Task: estimate the a hybrid's calculation of manganese's light (HSE06 ΔSCF on r2SCAN+U's structure, scaled to measurement) result for CdSO₄ (P6₂22, #180).
Answer: Mn²⁺ photoluminescence (PL) energy 2.29 eV